Formula & Symmetry & Case & expt. & Functional & Calculated band gap [eV] \\
\hline
CsAcS2 & R3m & (11-20) surface, 4.4 Å film & - & DFT (PBEsol) & 2.56 \\
O$_{6}$Si$_{2}$Sn & C222 & - & - & SG4 & 3.37 \\
BaCoO$_{8}$V$_{2}$ & P$\bar{3}$ & - & - & r2SCAN+rVV10 & 0.29 \\
Hf$_{2}$S$_{3}$Se$_{3}$Ta & R3 & sheet, 1 layer & - & r2SCAN+D3(BJ) & 0.00 \\
CdCsInP$_{2}$(100) & C2/m & 13.7 Å film & - & TASK & 1.73 \\
FeZn$_{2}$(110) & Cmcm & 10.2 Å film & - & DFT (PBEsol) & 0.00 \\
Nb$_{3}$TaW$_{3}$ & Cmcm & - & - & DFT (r2SCAN) & 0.00 \\
Cl$_{6}$Cs$_{2}$Pb(10$\bar{1}$0) & P$\bar{3}$m1 & 18.9 Å film & - & hybrid DFT (HSE06) & 2.82 \\
Ni$_{5}$Ta$_{2}$(110) & Ibam & 11.0 Å film & - & DFT-LDA & 0.00 \\
Zr4SnPN2 & P-6m2 & (11-20) surface, 5.0 Å film & - & hybrid DFT (HSE06) & 0.00 \\
La$_{2}$Sb(001) & Pnma & 21.0 Å film & bulk La2Sb (I4/mmm): band gap 0 eV (a metal, no gap) & HSE12 & 0.00 \\
O$_{8}$SiSrV$_{2}$(10$\bar{1}$0) & P$\bar{3}$ & 13.8 Å film & - & HISS & 5.41 \\